A slab model of the (0001) surface of Ga2 Mg1 (about 10 Å thick, with Sn for the outermost Ga) was studied in PBEsol, where its average nearest-neighbor distance equals 2.754 angstrom, its vertical distance between the top and bottom atoms equals 10.30 angstrom and its distance from a substituted site to the nearest host atom in the film equals 2.960 angstrom. DyOCl [P4/nmm] was studied in PBE0, where its computed band gap E$_g$ equals 5.93 eV. Measurements on DyOCl (P4/nmm) find an optical gap of 5.72 eV (tetragonal PbFCl-type, powder, diffuse reflectance spectroscopy). Within HSE06, a neutral niobium vacancy defect in Cr1 Nb1 [Pm$\bar{3}$m] (32-atom cell) is found to have a density of states within about 0.4 eV of the Fermi energy of 0.784 states/eV per atom. The (101) surface plane of Hf1 Si3 Ta4 [I4/mcm] (4.5 Å film) was studied in optB88-vdW, where its work function Φ equals 3.96 eV. The (010) surface plane of Be1 Cl3 Rb1 [Cmc2$_1$] (13.7 Å film) was studied in MS2 (remark: doubtful: it includes the strain energy of another functional's geometry), where its surface energy equals 0.11 J m-2. Within PBEsol, a neutral scandium vacancy defect (next to 3 S) in P1 S3 Sc8 Te3 [R$\bar{3}$m] (30-atom cell, from the pure elements) is found to have a formation enthalpy of 1.53 eV. Within rMS-RPBEl, the (100) surface plane of Al1 Ca1 Ge1 Pt2 [P4/nmm] (8.2 Å film) is found to have a work function Φ of 3.76 eV. A (10-11) film of MgB2 (about 11 Å thick) was studied in r2SCAN, where its density of states within about 0.2 eV of the Fermi energy equals 0.231 states/eV per atom. The (11$\bar{2}$0) surface plane of Al1 Cu1 W1 [P3$_1$12] (8.8 Å film) was studied in optB88-vdW (remark: doubtful: it includes the strain energy of another functional's geometry), where its surface energy equals 2.04 J m-2. The (110) surface of V8Ir [I4/mmm] (18.8 Å film) was studied in r2SCAN, where its work function Φ equals 4.85 eV. Germanium at the phosphorus position (next to 4 Al) in Al5 Ga1 N3 P3 [P3m1] (1 in 12) was studied in r2SCAN, where its unit cell dimension a equals 3.468 angstrom, its c lattice constant equals 17.28 angstrom, its ⟨d$_{NN}$⟩ (dopant site, 4-fold coordination) equals 2.365 angstrom and its ΔV$_{atom}$/V$_{atom}$ equals 0.270 %. Within HSE06, the (110) surface plane of Ga1 La2 Rh2 [Cmce] (7.6 Å film) is found to have a work function Φ of 3.04 eV. Within r2SCAN, neutral vanadium on the titanium site in O6 Ta1 Ti1 V2 [R3] (40-atom cell, from the pure elements) is found to have a formation enthalpy of 1.22 eV. Within HSEsol, a neutral phosphorus vacancy defect (site 6 of 6) in Al4 Ga1 In1 P6 [P3m1] (36-atom cell) is found to have a computed widest gap in the density of states around E$_F$ of 0.297 eV, a computed energy separation between the highest filled and lowest empty states of 0.000 eV and a largest single-site spin moment (m$_{max}$) of 0.078 μ_B. Within WC, neutral silicon on the germanium site in Ge1 Si5 [P$\bar{6}$m2] (48-atom cell, Si-rich) (remark: doubtful: it includes the strain energy of another functional's geometry) is found to have a formation enthalpy of 0.12 eV. Cd1 Hg1 Se3 Te1 Zn2 [Pm] was studied in PBEsol, where its ω$_{max}$(Γ) of the simulation cell equals 198.4 1/cm and its CdHgZn$_2$Te$_4$–CdHgZn$_2$Se$_4$ mixing energy (Pm endmembers as reference) equals 20.98 meV atom⁻¹. Within LDA, the (010) surface plane of ordered Cs$_{0.5}$K$_{0.5}$C [Pnma] (14.6 Å film) (remark: doubtful: it includes the strain energy of another functional's geometry) is found to have a surface energy of 0.35 J m-2. Within r2SCAN+SOC, Hf6TiN7 [R-3m] is found to have a density of states within about 0.4 eV of the Fermi energy of 0.313 states/eV per atom. The (100) surface of BaCoSi [P4/nmm] (5.8 Å film) was studied in r2SCAN, where its computed band gap E$_g$ equals 0.00 eV. Within PBEsol, the (10$\bar{1}$0) surface plane of Ni5 Pt1 [P$\bar{3}$m1] (6.6 Å film) is found to have a density of states within about 0.2 eV of the Fermi energy of 1.730 states/eV per atom, a DOS spin polarization near E$_F$ of -71.90 % and a largest single-site spin moment (m$_{max}$) of 0.802 μ_B. N1 O2 Sr1 Ta1 [Pmc2$_1$] was studied in PBEsol, where its atomic volume equals 13.1 Å³/atom. Within MACE-MPA-0 (machine-learned potential), Cu2 Ga1 La2 [Immm] (remark: doubtful: it relaxed to a cell whose proportions differ from the given one's by over 8%) is found to have a formation enthalpy of -0.35 eV/atom. The (010) surface plane of Ag2 Mg1 S1 Se3 Si1 [Cm] (12.2 Å film) was studied in HSE06, where its computed band gap E$_g$ equals 2.33 eV. Within OFR2, Cd substituting for Al in Ta4AlC3 [P63/mmc] (16.7% Cd) is found to have a density of states within about 0.4 eV of the Fermi energy of 0.284 states/eV per atom.